Crystal  Symmetry  Case  Functional  Remark  Volume [Å^3/atom]  measured
Sc2ZrIn  P4/mmm  -  LDA  -  21.5  -
V3Ag  Cmmm  -  SCAN  -  14.1  -
ZrHfCN  I-4m2  -  MACE-MPA-0 (machine-learned potential)  -  12.3  -
BSi2As  I-42d  +1% biaxial strain in the (100) plane  r2SCAN+SOC  -  16.5  -
ordered GaAs0.5Sb0.5  P3m1  ε_[11-20] = +1.2%, uniaxial  r2SCAN+D3(BJ)  -  25.5  -
Ti2TaMo3  Cmmm  +2% uniaxial strain along [100]  HSE  -  15.9  -
Sb2Ga2Al3As7  R3m  -  r²SCAN  -  25.8  -
ordered Zn0.25Mg0.75Se0.25Te0.5S0.25  Pm  -  r2SCAN+D4  -  27.3  -
PtSi2  Pnnm  -  r2SCAN+rVV10  -  15.9  -
Sc6AlGaSi4  C2/m  +1.6% biaxial strain in the (001) plane  PET-OMAD-S (machine-learned potential)  -  18.8  -
InVO4  I41/amd  -  r²SCAN  -  12.2  InVO4 (Cmcm): volume = 13.53 Å³/atom (diffraction)
Lu2SbTe  R3m  -  mBEEF  doubtful: the cell isn't fully relaxed  27.2  -
WInO4  Cmmm  (001)-plane biaxial strain: +1%  r²SCAN  -  12.2  -
Nb3VC2Si2  Pm  -  SevenNet-l3i5 (machine-learned potential)  -  13.5  -
θ-MnN  -  ε_[110] = -1.5%, uniaxial  HSE  -  9.4  -
ZrZnCoAl  F-43m  -  rev-vdW-DF2  -  14.8  -
Mg2ZrSO3  Cm  -  optPBE-vdW  -  15.2  -
TaSn  Cmmm  -  HSE  -  22.9  -
Ru3As7P5  P1  ε_[010] = +2%, uniaxial  r²SCAN  -  17.8  -
ordered CdSnAs0.5Sb1.5  C2  ε_[100] = +3%, uniaxial  GGA-PBEsol  -  32.9  -
TiCoAl  I4mm  ε_[001] = -1%, uniaxial  HISS  -  13.1  -
Zr2AuAl3  R-3m  -  EAM (force field)  -  18.9  -
GeSc2STe3  R3m  -  rev-vdW-DF2  -  26.7  -
IrRh2Si2  C2/m  -  HSE  -  13.7  -
AlWO4  Cmmm  -  GGA-PBEsol  -  9.9  AlWO4 (C2/m): volume = 9.78 Å³/atom (diffraction)
Be3HgTe4  P-43m  -  HSE  -  25.3  -
B2NP  R3m  -  SevenNet-l3i5 (machine-learned potential)  doubtful: it relaxed to a cell whose proportions differ from the given one's by over 8%  8.1  -
cubic pyrochlore Ca2Ta2O7  -  -  SevenNet-l3i5 (machine-learned potential)  -  13.3  volume = 12.67 Å³/atom (diffraction)
ordered Mg0.5Cd0.5SiAs2  I-4  ε_[110] = +1.2%, uniaxial  PET-MAD-S 1.6 (machine-learned potential)  -  23.8  -
RuCuAl2  P63mc  -  HSE12s  -  14.4  -
Ir2CoAl3  P4/mmm  -  r²SCAN  -  12.8  -
BaInGa3  I-4m2  -  PET-MAD-S 1.6 (machine-learned potential)  -  24.2  -